Simulation summary

## ordered GaSe0.5S0.5, neutral S antisite on the Ga site (SGa) (next to 1 Ga, 2 S and 1 Se) in a sheet, 32-atom supercell
HISS results
remark: doubtful
calculated width of the largest electronic gap close to E_F: 1.719 eV

## intermetallic Sr2Cu2Zn in Immm, #71, (100) facet, 4.2 Å thick
r2SCAN+SOC results
remark: doubtful
workfunction: 2.5 eV

## intermetallic TiNi9Zn2 in P4/mmm, #123, neutral Zn monovacancy (VZn), 48-atom supercell
PBEsol results
DOS near E_F (about ±0.4 eV): 1.131 states/eV per atom
spin polarization near the Fermi level: -31.31 %
largest local spin magnetic moment μ_spin: 0.524 μ_B

## Ba5Bi2OTe in P4/mmm, P substituting for Te, 1 in 4
PBEsol results
remark: doubtful
substitution energy: 1.7 eV

## platinum zinc silicide (Pt2ZnSi2) in C2/m, #12, Ge incorporated on the Si sublattice (GeSi), 8.33% Ge substitution
r2SCAN+SOC results
DOS near E_F (about ±0.4 eV): 0.255 states/eV per atom

## copper niobium oxide (CuNb2O6), thin film exposing the (100) face, around 11 Å in thickness, indices relative to the ordered structure's axes, outermost O exchanged for S
r2SCAN results
largest local spin magnetic moment μ_spin: 0.689 μ_B

## SrZnOTe in P6_3mc, #186
r2SCAN results
E_form: -1.8 eV per atom

## rhodium copper selenide (RhCuSe4) in P2/m, #10, (100) facet, 4.8 Å thick
HSE06 results
workfunction: 5.6 eV

## Rb3Tl3Cl2Br4 in Cm
PET-OMat-S (machine-learned potential) results
shear modulus (VRH average): 6.82 GPa
E_Hill: 17.62 GPa
frequency of the highest optical mode at Γ in the computed cell: 130.8 cm⁻¹
alloy formation enthalpy from the P-3m1 parent compounds Tl3ClBr2 and Rb3ClBr2: -2.982 meV atom⁻¹
Poisson's ratio from the Hill-averaged bulk and shear moduli: 0.293
longitudinal sound velocity v_l (polycrystalline): 2.286 km s⁻¹

## intermetallic PtAg3 in P-6m2, #187
vdW-DF2 results
DOS near E_F (about ±0.4 eV): 0.329 states/eV per atom

## B1 CrN
PBEsol results
remark: not the ground state
DOS near E_F (about ±0.2 eV): 1.243 states/eV per atom
Fermi-surface average of v_F: 2.419 10⁵ m/s
spin polarization near the Fermi level: 57.29 %
largest local spin magnetic moment μ_spin: 1.849 μ_B
MCA energy (positive for easy-axis anisotropy): 0.000 meV atom⁻¹
MAE per unit volume (positive for easy-axis anisotropy): 0.000 MJ/m³
observed: ordered moment 2.4 μB (for Cr, in the orthorhombic phase below the Néel point, by neutron diffraction)

## intermetallic CaRhGa3 in I4mm, #107, Si incorporated on the Ga sublattice (SiGa) (8-fold site), site fraction 1/15
r2SCAN+SOC results
DOS near E_F (about ±0.4 eV): 0.444 states/eV per atom

## PuSb in Fm-3m, (001) surface, 9.2 Å film
r2SCAN results
DOS near E_F (about ±0.2 eV): 0.604 states/eV per atom
spin polarization near the Fermi level: 92.81 %
largest local spin magnetic moment μ_spin: 5.109 μ_B

## intermetallic Mg4Rh2AuCu in R-3m, #166, neutral Rh antisite on the Cu site (RhCu), 32-atom supercell
HSEsol results
DOS near E_F (about ±0.4 eV): 0.258 states/eV per atom

## SrGeOSe2 in P212121
HSE06 results
calculated energy gap: 3.5 eV
observed: band gap 3.16 eV (UV-vis diffuse reflectance)

## silver fluoride (AgF2) in I4/mcm, #140, (101) facet, 8.6 Å thick
MS0 results
workfunction: 6.6 eV